Calculated properties

According to DFT-r2SCAN, Zn6Fe10S21 (Cm) has a magnetic moment of 0.00 μB/atom.
According to DFT-r2SCAN, WMo2B2 (Cmmm) has a density of 11.56 g/cm³, an energy relative to competing phases of 52 meV/atom, a cohesive energy of 6.69 eV/atom and a DOS(E_F) of 0.45 per eV per atom.
At the r2SCAN+U level, Mn3SiO8 (P2/m) shows a shear modulus of elasticity of 147 GPa and a tensile modulus of 372 GPa.
According to r2SCAN+U, Fe11O16 (Cc) has an energy of the lowest non-altermagnetic order relative to the lowest altermagnetic order of -56.8 meV per magnetic atom.
According to DFT-r2SCAN, La2YGaO6 (Cmc21) has a density of 5.91 g/cm³ and a cohesive energy of 6.55 eV/atom.
According to r2SCAN+rVV10, GaS2 (Cc) has a calculated bandgap energy of 1.87 eV.
According to r2SCAN+U, CuMgNiO4 (P-1) has a formation energy per atom of -1.45 eV/atom.
According to DFT-r2SCAN, AlPO4 (I-42m) has a r2SCAN electronic dielectric constant of 2.47. Experimentally, AlPO4 (P3221) has an electronic permittivity of 2.32 (in the basal plane, optical value quoted from Weber's handbook).
According to r2SCAN+rVV10, Mn3Se2S (P-6m2) has a density of 5.23 g/cm³, an energy relative to competing phases of 91 meV/atom and a cohesive energy of 4.04 eV/atom.
At the DFT-r2SCAN level, Hf2TiC3 (P-3m1) shows a density of 10.40 g/cm³, an energy relative to competing phases of 40 meV/atom, a cohesive energy of 7.72 eV/atom and a DOS(E_F) of 0.13 per eV per atom.
According to DFT-HSE06, TaBO4 (I41/amd) has an average volume per atom of 8.8 Å³/atom. As measured, TaBO4 (I41/amd) has a volume of 8.82 Å³/atom (diffraction).
At the DFT-r2SCAN level, In2NbO5 (P21/c) shows a density of 5.96 g/cm³, an energy relative to competing phases of 52 meV/atom and a cohesive energy of 5.40 eV/atom.
At the DFT-r2SCAN level, Nb2Cr4C3 (C2/m) shows a formation energy per atom of -0.14 eV/atom.
According to DFT-r2SCAN, SrFe4Si2P2 (I4/mmm) has an average volume per atom of 13.8 Å³/atom.
According to r2SCAN+rVV10, Cs4Rb4AuTl6In5 (R-3) has an average volume per atom of 40.8 Å³/atom.
According to r2SCAN+rVV10, Mn3RuGaSb5 (P3m1) has a density of 7.14 g/cm³, an energy relative to competing phases of 125 meV/atom, a cohesive energy of 3.55 eV/atom and a DOS(E_F) of 0.38 per eV per atom.
At the DFT-r2SCAN level, Ba2SmMgN3 (P3m1) shows an average volume per atom of 20.6 Å³/atom.
At the r2SCAN+rVV10 level, Zn3AlSb3 (P3) shows a density of 5.89 g/cm³, an energy relative to competing phases of 46 meV/atom, a cohesive energy of 2.51 eV/atom and a DOS(E_F) of 0.12 per eV per atom.
At the DFT-r2SCAN level, perovskite SrIrO3 (Pnma) shows a shear modulus of elasticity of 64 GPa and a tensile modulus of 172 GPa.
At the r2SCAN+U level, Ti2GeO3 (Pmc21) shows a maximum atomic magnetic moment μ_max of 0.65 μB and a magnetic polarization J of 0.00 T.
According to DFT-r2SCAN, BaAgZnO3 (P21/c) has an average volume per atom of 16.3 Å³/atom.
At the r2SCAN+rVV10 level, Rh2GeS5 (P-6m2) shows an average volume per atom of 17.5 Å³/atom.
At the DFT-r2SCAN level, TiIn2C (Pmmn) shows a calculated bandgap energy of 0.00 eV.
At the DFT-r2SCAN level, OsB (P-6m2) shows a magnetic moment of 0.00 μB/atom.